Computed values

Within PET-OMat-S (machine-learned potential), W3AlC2 (P63/mmc) is found to have a mean atomic volume of 12.5 Å³ per atom.

Within DFT (PBE), LiAlO2 (Cmmm) (remark: without LO-TO splitting) is found to have a highest Γ-point phonon frequency of 733 cm^-1.

Within DFT (PBEsol), BaPbSn2O6 (Amm2) is found to have a CBM effective mass of 0.23 m₀.

Bi2InGaO6 (P-6m2) (P = 3 GPa) was studied in r2SCAN meta-GGA, where its calculated minimum direct band gap equals 2.353 eV.

Within HSEsol, a two-dimensional (2D) nanosheet of YCl3 is found to have a calculated energy gap of 6.53 eV.

V3WO8 (P2/m) was studied in DFT (PBE) (remark: doubtful: it includes the strain energy of another functional's geometry), where its E_f equals -2.29 eV/atom.

Within DFT-LDA, R8 Si (R-3) is found to have an incompressibility of 84 GPa. When it is measured, the bulk modulus is 108 GPa (Si-XII (r8), pressure derivative fixed at 5, compression).

Within PET-OMAD-S (machine-learned potential), LiBe2CdGe (P4/nmm) is found to have a mean atomic volume of 15.3 Å³ per atom.

Within DFT (PBEsol), PdAuSn8 (C222) (+0.8% [010] uniaxial strain) is found to have a longest Pd–neighbour distance in the first coordination sphere of 2.793 Å and a ⟨ε⊥⟩ of -0.343 %.

Within DFT (PBEsol), RuCoAl2 (Fm-3m) (remark: doubtful) is found to have an electronic DOS in a window of about ±0.2 eV centered on the Fermi energy of 0.524 states/eV per atom.

Within DFT (PBEsol), wurtzite InP (P63mc) is found to have a Debye temperature ΘD from the average sound velocity of 292.7 K. As measured, InP (F-43m) has a Debye temperature of 425 K.

CsPbCl2Br perovskite (P4/mmm) (+2.4% (100) biaxial strain, out-of-plane dimension fixed) was studied in PBE0, where its calculated energy gap equals 3.55 eV. When unstrained CsPbCl2Br (alloy, Pnma) is measured, the band gap is 2.88 eV.

ZnSiCl6 (P-3) was studied in PBEsol+D3(BJ) (remark: doubtful: it includes the strain energy of another functional's geometry), where its ΔE vs. R-3 order equals 2.958 meV atom⁻¹.

Within DFT (PBEsol), HfGeO4 (I-4m2) is found to have a Debye temperature ΘD from the average sound velocity of 422.8 K.

Within PBE+U, Cd2V3O8 (C2/m) is found to have an E_f of -2.17 eV/atom.

Within DFT (PBEsol), wurtzite GaN (P63mc) is found to have a lattice parameter along the a axis of 3.183 Å, a lattice parameter c of 5.186 Å, a volumetric mass density of 6.109 g/cc and an average nearest-neighbor distance ⟨dNN⟩ of 1.946 Å. In the lab, it shows a = 3.19, c = 5.18 Å (hexagonal) and a density of 6.1 g/cm³ (298 K).

BaVS3 (P63/mmc) (in the unit cell of BaHfS3) was studied in r2SCAN meta-GGA, where its electronic DOS in a window of about ±0.2 eV centered on the Fermi energy equals 0.401 states/eV per atom, its near-EF spin polarization equals 94.64 % and its highest spin moment of any atom equals 1.208 Bohr magnetons.

Within DFT (PBEsol), In2BSb3 (Imm2) (-1.2% [001] uniaxial strain) is found to have an electronic DOS in a window of about ±0.2 eV centered on the Fermi energy of 0.083 states/eV per atom, an energy relative to the unstrained structure of 0.751 meV atom⁻¹ and a uniaxial stress (tension positive) of -0.699 GPa.

CdPbO2 (P4mm) (P = 1 GPa) was studied in vdW-DF-C09 (remark: doubtful), where its hole eff. mass (directional harmonic avg.) equals 0.432 m₀.

TiO2 (P6422) (-2% biaxial strain in the (0001) plane) was studied in DFT (PBEsol) (remark: doubtful), where its hole eff. mass (directional harmonic avg.) equals 1.668 m₀. Measurements on unstrained TiO2 (anatase, I41/amd) find a hole mass of 0.8 m_e (298 K).

Within HSE06@PBE, SiC (P3m1) (P = 4.5 GPa) is found to have a calculated minimum direct band gap of 3.925 eV. Experiment gives SiC (cubic, F-43m) at ambient pressure a smallest direct gap of 6.0 eV (300 K).

Sn (Fd-3m) (P = 8 GPa) was studied in PET-MAD-S 1.6 (machine-learned potential), where its incompressibility equals 77 GPa. Experiment gives Sn (α (diamond cubic), Fd-3m) at ambient pressure a bulk modulus of 42.6 GPa.

Within DFT-LDA, Mn3Pt (P63/mmc) is found to have a lattice parameter along the a axis of 5.115 Å, a lattice parameter c of 3.964 Å, a volumetric mass density of 13.31 g/cc, an average nearest-neighbor distance ⟨dNN⟩ of 2.380 Å, a d_min(Mn–first shell) of 2.322 Å and a longest Mn–neighbour distance in the first coordination sphere of 2.793 Å.

Within DFT (PBEsol), Cu5FeSe6 (P3m1) (+3% (0001) biaxial strain, out-of-plane dimension fixed) (remark: doubtful) is found to have an energy relative to the unstrained structure of 12.66 meV atom⁻¹.

Within DFT (PBE), GeSi5C6 (Cm) is found to have a calculated energy gap of 1.36 eV.

Within DFT (PBE), NiPtCd2Al8 (P2/m) ((001) biaxial strain, ε = +0.75%) is found to have an electronic DOS in a window of about ±0.4 eV centered on the Fermi energy of 0.309 states/eV per atom.

Ag2TaNbO6 (R3) was studied in TPSS, where its CBM effective mass equals 0.59 m₀.

WCr3N4 (P-6m2) was studied in SevenNet-0 (machine-learned potential), where its mean atomic volume equals 9.0 Å³ per atom.

ZrPtS4 (P2/m) ((100) biaxial strain, ε = -3%) was studied in HSE06 hybrid DFT, where its calculated energy gap equals 1.09 eV.

Within MACE-MPA-0 (machine-learned potential), Ta5MoC6 (Cmmm) is found to have a Hill shear modulus of 210.4 GPa and an isotropic Young's modulus in the Voigt–Reuss–Hill (VRH) scheme of 533.7 GPa.

Within DFT (PBE), CaMgOS (R3m) is found to have a calculated minimum direct band gap of 2.250 eV.

Within DFT (PBEsol), Li2SrTaNbO7 (I4mm) is found to have a mean atomic volume of 11.7 Å³ per atom.